First-principles data

VMoSe3S (space group P3m1), at the lattice parameters of WMoSe3S
functional: optB86b-vdW
net spin moment: 0.14 μB/atom

Li2FeTe2 (space group P-4m2), -0.5% biaxial strain parallel to (001)
functional: DFT (PBE)
remark: not the ground state
net spin moment: 0.80 μB/atom

hcp Ni (space group P6_3/mmc)
functional: WC
net spin moment: 0.64 μB/atom
observed: Ni (fcc, Fm-3m): saturation moment per atom = 0.61 μB (298 K)

Co2Si (space group Fm-3m), FM
functional: revPBE
net spin moment: 0.17 μB/atom

Ni4MnGe3 (space group I4/mmm), at the lattice parameters of Ni4MnCu3
functional: DFT (PBE)
net spin moment: 0.41 μB/atom

CaCr7O12 (space group Im-3)
functional: PBE+U
net spin moment: 1.00 μB/atom

MnTe, 2D sheet, at the lattice parameters of CuTe
functional: LDA (VWN)
net spin moment: 0.72 μB/atom

MoPtMn2 (space group F-43m)
functional: DFT (PBEsol)
net spin moment: 1.15 μB/atom

Ca2CdCrO5 (space group Cc)
functional: PBE+U
net spin moment: 0.23 μB/atom

Mn6GaSn (space group P-6m2), +1.6% [0001] uniaxial strain
functional: r2SCAN meta-GGA
net spin moment: 1.60 μB/atom

WMo2VS8 (space group P3m1), +3% biaxial strain parallel to (0001)
functional: DFT (PBE)
net spin moment: 0.06 μB/atom

pyrophanite (TiMnO3)
functional: HSE06 hybrid DFT
remark: not the ground state
net spin moment: 1.00 μB/atom

VO2 (space group Pnma)
functional: DFT (PBEsol)
net spin moment: 0.33 μB/atom

Ta4MnS8 (space group P6_3/mmc), +2.4% biaxial strain parallel to (0001)
functional: DFT (PBE)
net spin moment: 0.33 μB/atom

cubic Mn3Ga (space group Fm-3m)
functional: DFT (PBE)
remark: not the ground state
net spin moment: 0.97 μB/atom
observed: Mn3Ga (cubic D0_3, Fm-3m): saturation moment per atom = 0.133 μB (film, 300 K, on V-buffered MgO, possible atomic disorder)

Ru2Co5Ni (space group P4/mmm)
functional: r2SCAN meta-GGA
net spin moment: 1.28 μB/atom

Mg2Mn2OF6 (space group Fd-3m)
functional: PBE+U
net spin moment: 0.00 μB/atom

Au4MnO4 (space group I-42m), +1.5% uniaxial strain along [001], other dimensions held
functional: DFT (PBE)
net spin moment: 0.08 μB/atom

ilmenite-type MnNiO3, +0.8% biaxial strain parallel to (0001)
functional: DFT (PBEsol)
net spin moment: 0.20 μB/atom
observed: unstrained MnNiO3 (R-3): saturation moment per atom = 0.152 μB (0 K)

BaAgMnF6 (space group Cc)
functional: PBE+U
net spin moment: 0.44 μB/atom

Sc3TiO6 (space group P-62m)
functional: DFT (PBEsol)
net spin moment: 0.06 μB/atom

WCrN2 (space group P3m1), at the lattice parameters of WMoN2
functional: WC
net spin moment: 0.47 μB/atom

CuF (space group I4/mmm)
functional: AM05
net spin moment: 0.00 μB/atom

Li4Fe3CoO8 (space group R-3m)
functional: vdW-DF-C09
net spin moment: 0.77 μB/atom

Ba2CoCuO6 (space group P-3m1), -4.5% [0001] uniaxial strain
functional: DFT (PBEsol)
net spin moment: 0.00 μB/atom

TlVW2O8 (space group Imma)
functional: PBE+U
net spin moment: 0.00 μB/atom

LiNiP2O7 (space group C2), -1.6% biaxial strain in the (100) plane
functional: DFT (PBEsol)
net spin moment: 0.09 μB/atom

awaruite (Ni3Fe), -0.5% [001] uniaxial strain
functional: DFT (PBE)
net spin moment: 1.17 μB/atom
observed: unstrained Ni3Fe (Pm-3m): saturation moment per atom = 1.183 μB (magnetic induction)

Mn2PCl (space group P4mm), at the lattice parameters of Mn2AsCl
functional: TPSS
net spin moment: 0.00 μB/atom

NbReS4 (space group P-6m2)
functional: DFT-LDA
net spin moment: 0.00 μB/atom

tetragonal BiFeO3, -1.6% biaxial strain parallel to (001)
functional: rev-vdW-DF2
net spin moment: 0.00 μB/atom
observed: BiFeO3 (perovskite): saturation moment per atom = 0.01 μB (in a saturating field, 5 K, weak ferromagnetism of canted antiferromagnet, epitaxial film, SQUID magnetometry)

TaMnFe4 (space group P-6m2)
functional: DFT (PBEsol)
net spin moment: 1.63 μB/atom